Computed values

vdW-DF-cx gives a (100) slab of tetragonal GeO2 [P43212, No. 96] (t_film = 5.0 Å) an ionization potential of 8.4 eV. DFT (PBE) predicts that the (11-20) surface of Sn3CGe2 [P3m1] (4.1 Å film) has a surface energy of 0.4 J/m². AM05 gives orthorhombic Al6NbTi [Cmmm, No. 65] (remark: doubtful: it includes the strain energy of another functional's geometry) a formation energy of -0.4 eV per atom. DFT (PBEsol) predicts that the point defect Vac(Mo)^× (next to 2 S, 2 Se and 2 Te) in a sheet of Mo3SSe3Te2 (27 atoms/cell) (remark: doubtful: the k-points may have missed a band edge, or a crossing of bands) has an electron affinity of 4.9 eV. PBEsol0 gives a sheet of CdCl2-type CoCl2 [R-3m] (2 layers) a computed band gap of 4.8 eV. As measured, CoCl2 (R-3m) has a band gap of 3.9 eV (film, 1 layer, scanning tunnelling spectroscopy at low temperature). HSE06@PBE gives hexagonal AlGaN6Sr6 [P-6, No. 174] a computed band gap of 1.4 eV. DFT (PBE) gives a (010) slab of monoclinic MgO2Zn [C2/m, No. 12] (t_film = 6.1 Å) an ionization potential of 5.0 eV. DFT (r2SCAN) gives the (100) surface of NbNiAl2 [I-4m2] (9.4 Å film) a density of states within about 0.2 eV of the Fermi level of 0.745 states/eV per atom.